Simulation summary

## tetragonal AgInSe2
DFT-HSE06 results
theoretical minimum direct energy gap: 0.96 eV
theoretical density: 5.59 g/cm3
E_hull (compound itself excluded from the hull): -52 meV per atom
lab value: band gap = 1.24 eV (chalcopyrite), density = 5.81 g/cm³ (chalcopyrite, X-ray)

## tetragonal MgTa2O6 (space group P42/mnm)
DFT-HSE06 results
theoretical minimum direct energy gap: 4.50 eV
theoretical density: 7.82 g/cm3
E_hull (compound itself excluded from the hull): -37 meV per atom
lab value: optical gap = 4.28 eV (at an unstated temperature, from the absorption edge in transmission, on a single crystal)

## HgCd3S4 (space group P-43m)
DFT-HSE06 results
theoretical minimum direct energy gap: 1.66 eV

## orthorhombic LaMoO3 (space group Pnma)
r²SCAN+U results
theoretical minimum direct energy gap: 3.00 eV
theoretical energy gap including spin-orbit interaction: 2.98 eV

## orthorhombic antiperovskite Sr3SiO
DFT-HSE06 results
theoretical minimum direct energy gap: 0.70 eV
lab value: optical gap = 0.84 eV (from a Tauc plot for a direct gap, at room temperature, by diffuse reflectance, on a pressed powder)

## TiSn3O8 (space group Immm)
DFT-HSE06 results
theoretical minimum direct energy gap: 3.81 eV

## trigonal NdAlTeO6 (space group P-31c)
DFT-HSE06 results
remark: 4f levels left out
theoretical minimum direct energy gap: 5.73 eV

## tetragonal Th2N2Te (space group I4/mmm)
DFT-HSE06 results
theoretical minimum direct energy gap: 2.32 eV

## KSnSb (space group P63mc)
HSE06+D3 results
theoretical minimum direct energy gap: 1.05 eV
theoretical energy gap including spin-orbit interaction: 0.69 eV
theoretical density: 4.53 g/cm3
E_hull (compound itself excluded from the hull): -31 meV per atom
lab value: band gap = 0.54 eV (powder, diffuse reflectance)

## Cd2FeSbO6 (space group P21/c)
DFT-HSE06 results
theoretical minimum direct energy gap: 3.29 eV
theoretical energy gap including spin-orbit interaction: 3.29 eV

## tetragonal Ba3V2O7 (space group I4/mmm)
DFT-HSE06 results
theoretical minimum direct energy gap: 1.82 eV

## orthorhombic GaNb3O9 (space group Pmc21)
DFT-HSE06 results
theoretical minimum direct energy gap: 4.07 eV
theoretical energy gap including spin-orbit interaction: 4.05 eV

## pseudowollastonite-type BaGeO3
DFT-HSE06 results
theoretical minimum direct energy gap: 5.47 eV
theoretical density: 4.67 g/cm3
E_hull (compound itself excluded from the hull): -57 meV per atom
lab value: BaGeO3 (hexagonal): density = 4.73 g/cm³

## SrZnAsF (space group P4/nmm)
DFT-HSE06 results
theoretical minimum direct energy gap: 1.51 eV

## orthorhombic Cr2O(PO4) (space group Pnma)
r²SCAN+U results
theoretical minimum direct energy gap: 0.72 eV

## orthorhombic InS
r²SCAN+U+rVV10 results
theoretical minimum direct energy gap: 2.00 eV
lab value: smallest direct gap = 2.58 eV (orthorhombic, single crystal, 10 K, optical absorption)